Calculations on sylvanite (AuAgTe$_{4}$) with revTPSS (remark: without LO-TO splitting) yield an ω$_{max}$(Γ) of 170 cm⁻¹. As measured, it has a highest zone-centre phonon of 158 cm⁻¹ (300 K, polarized Raman).
With MS2, we obtain for cubic plumbous fluoride (remark: without LO-TO splitting) an ω$_{max}$(Γ) of 249 cm⁻¹. When it is measured, the highest zone-centre phonon is 257 cm⁻¹ (300 K, Raman scattering).